* AuCu2Zn, (100) film, about 8 Å thick, with Pd for the outermost Au: PBEsol mean distance to the nearest neighbour 2.563 Å, height between the outermost atoms 5.525 Å, distance from a replaced site to the nearest atom of the rest of the film 2.580 Å
* LaLuCu2O2Se2 (P4mm), Cu(Lu)⁰ center, 32-atom cell: r2SCAN (remark: doubtful: the moment doesn't fit the electron count, so bands are partly filled on this k-mesh) calculated widest gap near the Fermi level 1.364 eV, calculated gap between filled and empty levels 0.000 eV
* Ag14GaSn (Amm2), Ag(i)⁰ center, 32-atom cell, from the pure elements: SG4 (remark: doubtful: it includes the strain energy of another functional's geometry) formation energy 1.49 eV
* Na2LiPSe4 (I-4): PET-OMAD-S+D3(BJ) (machine-learned potential) volume 22.5 Å³/atom
* cubic perovskite strontium titanium oxide: LDA calculated widest gap near the Fermi level 1.783 eV, calculated gap between filled and empty levels 1.783 eV [observed: band gap 3.2 eV (powder, photoelectrochemical photocurrent spectrum)]
* Ta3O7F (Cmmm), (010) surface, 10.7 Å film: HISS calculated band gap 4.57 eV
* Mg2Ru2P(1 0 0) slab (P4/mbm), 12.0 Å film: HSEsol calculated band gap 0.00 eV
* ordered Ga0.25Al0.75P0.5As0.5 (P3m1): LDA (remark: doubtful: it includes the strain energy of another functional's geometry) formation energy -0.51 eV/atom